Computed values

r2SCAN run on CoTi3S6 in P-31c finished: atomic volume = 17 Å^3/atom
r²SCAN+rVV10 run on PbB2O3F2 in P31m finished: atomic volume = 10 Å^3/atom
r²SCAN+rVV10 run on LiCu3S2 in C2/m, no spin finished: atomic volume = 15 Å^3/atom
r2SCAN run on half-Heusler LiCaP in F-43m finished: atomic volume = 23 Å^3/atom
r²SCAN+U run on Co2CrAsO6 in R3 finished: atomic volume = 10 Å^3/atom
r²SCAN+U run on Ce3U2O10 in R-3m finished: atomic volume = 14 Å^3/atom
r²SCAN+U run on Ba2CrF6 in Cmce finished: atomic volume = 16 Å^3/atom
r2SCAN run on Na(BH4)2 in P-3m1 finished: atomic volume = 9 Å^3/atom
r2SCAN run on Ni3GeP2 in Cmc21 finished: atomic volume = 13 Å^3/atom
r²SCAN+rVV10 run on BiMgO2I in P4mm finished: atomic volume = 21 Å^3/atom
r²SCAN+rVV10 run on Li2Hg3S4 in Cm finished: atomic volume = 22 Å^3/atom
r2SCAN run on Heusler Co2MnSi finished: atomic volume = 11 Å^3/atom [experiment: volume = 11.09 Å³/atom (diffraction)]
r2SCAN run on rubidium lead fluoride in R3c finished: atomic volume = 21 Å^3/atom
r2SCAN run on SrCaMnN3 in Cc finished: atomic volume = 15 Å^3/atom
r²SCAN+rVV10 run on NbVO4 in Pna21 finished: atomic volume = 11 Å^3/atom
r2SCAN run on RuOsP8 in P21 finished: atomic volume = 16 Å^3/atom
r²SCANh run on PbTi2O6 in P-31m finished: atomic volume = 11 Å^3/atom
r2SCAN run on Rb2Cu2Hf5Te10 in C2/m, NM calculation finished: atomic volume = 35 Å^3/atom
r2SCAN run on MnRhSi in P-62m finished: atomic volume = 14 Å^3/atom
r2SCAN run on K2CdO2 in Ibam finished: atomic volume = 19 Å^3/atom [experiment: K2CdO2 (Pbcn): volume = 19.20 Å³/atom (diffraction)]
HSE06 run on Mg4Nb2O9 in P-3c1 finished: atomic volume = 11 Å^3/atom [experiment: volume = 10.79 Å³/atom (diffraction)]
r²SCAN+rVV10 run on AuTcF7 in P-1 finished: atomic volume = 14 Å^3/atom
r2SCAN run on Rb7NaBaCu in P-3m1 finished: atomic volume = 73 Å^3/atom
r2SCAN run on Li2BaF4 in I422 finished: atomic volume = 14 Å^3/atom
r²SCAN+D3 run on Br in Pm-3n finished: atomic volume = 29 Å^3/atom [experiment: Br (Cmce): volume = 33.99 Å³/atom (250 K, diffraction)]
r²SCAN+rVV10 run on Cs2LiScCl6 in Fm-3m finished: atomic volume = 26 Å^3/atom [experiment: Cs2LiScCl6 (R-3m): volume = 27.66 Å³/atom (diffraction)]
r2SCAN run on manganese(III) fluoride in R-3c finished: atomic volume = 14 Å^3/atom [experiment: MnF3 (C2/c): volume = 12.55 Å³/atom (diffraction)]
r2SCAN run on TlAlTe2 in I-4m2 finished: atomic volume = 33 Å^3/atom
r2SCAN run on gadolinium indate in P63/mmc finished: atomic volume = 15 Å^3/atom [experiment: GdInO3 (P63cm): volume = 14.27 Å³/atom (273 K, diffraction)]
r2SCAN run on Cu2HgGeS4 in Pc finished: atomic volume = 20 Å^3/atom [experiment: Cu2HgGeS4 (I-42m): volume = 19.84 Å³/atom (diffraction)]
r²SCAN+rVV10 run on Rb2ThBr6 in P21/c finished: atomic volume = 37 Å^3/atom
r2SCAN run on Cd2AuScTe4 in R-3m finished: atomic volume = 35 Å^3/atom